First-principles data

Al6 S1 Se5, two-dimensional crystal, +2% in-plane biaxial strain / PBE+D2 / IP 5.84 eV
tetragonal B1 Mo1 (space group No. 141), ε_biax = -1.6% in the (001) plane / PET-OMAD-S (machine-learned potential) / atomic volume 10.0 Å³/atom; vs experimental value: unstrained B1 Mo1 (I41/amd): volume 10.23 Å³/atom (diffraction)
tetragonal Ge1 O5 W1 (space group No. 107) / PBEsol / computed smallest direct gap 2.206 eV
TiS (space group P63mc) / PBE (remark: doubtful: it includes the strain energy of another functional's geometry) / energy relative to the R-3m phase 347.4 meV per atom
wurtzite CdTe (space group P63mc), +1% uniaxial strain along [1-100] / r2SCAN0 / computed Eg 2.58 eV; vs experimental value: CdTe (P63mc): band gap 1.47 eV (film, UV-Vis absorption)
LaNdBi2 (space group R-3m), +1.5% biaxial strain in the (0001) plane / PBE / out-of-plane strain normal to (0001) -1.685 %
Mo1 S1 Se1, two-dimensional crystal / PBE / computed smallest direct gap 1.567 eV
hexagonal Be1 La2 Sb2 Te1 (space group No. 187), under 6 GPa pressure / rev-vdW-DF2 / atomic volume 33.2 Å³/atom
orthorhombic C4 Nb1 Ti3 (space group No. 47) / r2SCAN+rVV10 (remark: doubtful: the k-mesh, or the interpolation on it, may be too coarse) / N(E) within ~0.2 eV of EF 0.219 states/eV per atom
rutile SnO₂ / r2SCAN / static k value 11.2; vs experimental value: static permittivity 9 (ceramic)
trigonal Si3 Sn5 (space group No. 156), ε_biax = -0.75% in the (0001) plane / PW91 / N(E) within ~0.2 eV of EF 0.149 states/eV per atom / strain energy 1.154 meV per atom / ⟨σ∥⟩ (tension positive) -0.752 GPa
tetragonal C1 Mg2 Na2 S1 (space group No. 99), ε_biax = -0.75% in the (001) plane / SevenNet-l3i5 (machine-learned potential) / atomic volume 17.8 Å³/atom
trigonal Cd1 O6 Zn5 (space group No. 156), cell parameters taken from MgZn₅O₆ / HSEsol / computed smallest direct gap 1.611 eV
GaS, sheet, on the lattice of GaSe / HSE06@PBE / computed smallest direct gap 2.196 eV
monoclinic Ge1 Pd4 Si3 (space group No. 4) / PBEsol / E_f -0.59 eV per atom
hexagonal Re1 S1 Se1 (space group No. 187) / optB88-vdW / minimum optical phonon frequency ω_min at the Γ point (imaginary modes negative) 27.91 cm^-1
AlB2-type BaGa₂ / PBE / N(E) within ~0.2 eV of EF 0.673 states/eV per atom / average band velocity magnitude at EF 3.160 10⁵ m/s
rhombohedral MoS₂, ε_biax = +2.25% in the (0001) plane / MACE-MPA-0+D3(BJ) (machine-learned potential) / atomic volume 18.2 Å³/atom; vs experimental value: unstrained MoS2 (R3m): volume 17.61 Å³/atom (diffraction)
orthorhombic Ga1 In3 (space group No. 65), under 2 GPa pressure / PBE / N(E) within ~0.2 eV of EF 0.447 states/eV per atom
cubic Ag2 Ga1 Pt1 (space group No. 216) / SevenNet-0 (machine-learned potential) / atomic volume 16.5 Å³/atom
monoclinic Co2 O1 Te1 (space group No. 11) / LAK / net spin moment 0.00 Bohr magnetons per atom
ZrTiSe2S2 (space group P3m1), +1% biaxial strain in the (0001) plane / PBE+D3(BJ) / atomic volume 21.4 Å³/atom
beta-Si₃N₄ (space group No. 176), uniaxially strained by +2.25% along [0001] / PET-OMAD-S+D3(BJ) (machine-learned potential) / minimum optical phonon frequency ω_min at the Γ point (imaginary modes negative) 167.7 cm^-1
Ca1 O1, two-dimensional crystal / PW91 / IP 3.46 eV
hexagonal Al1 Be3 (space group No. 187) / r2SCAN / N(E) within ~0.2 eV of EF 0.304 states/eV per atom / average band velocity magnitude at EF 8.550 10⁵ m/s
tetragonal Al4 Fe4 Ga4 Ho1 (space group No. 139) / PBE / lattice constant a 8.727 Å / unit-cell parameter c 4.985 Å
Ca2ScTaO6 (space group Pmm2) / PBE (remark: doubtful) / harmonic mean of the directional hole effective masses 1.602 mₑ
Ge3SiO8 (space group R-3), -3% biaxial strain in the (10-10) plane / LDA / computed Eg 2.37 eV
tetragonal As1 Bi1 Li6 (space group No. 123) / r2SCAN / computed Eg 0.86 eV
NiMo (space group Pm-3m) / r2SCAN / N(E) within ~0.2 eV of EF 1.426 states/eV per atom / average band velocity magnitude at EF 3.453 10⁵ m/s
Sn2HfTiO6 (space group Pmm2) / PBE (remark: doubtful: the result may have an error that comes from the set-up or the analysis) / average electron effective mass 0.54 mₑ
AlB5P6 (space group Amm2) / rev-vdW-DF2 (remark: doubtful: it includes the strain energy of another functional's geometry) / E_f 0.11 eV per atom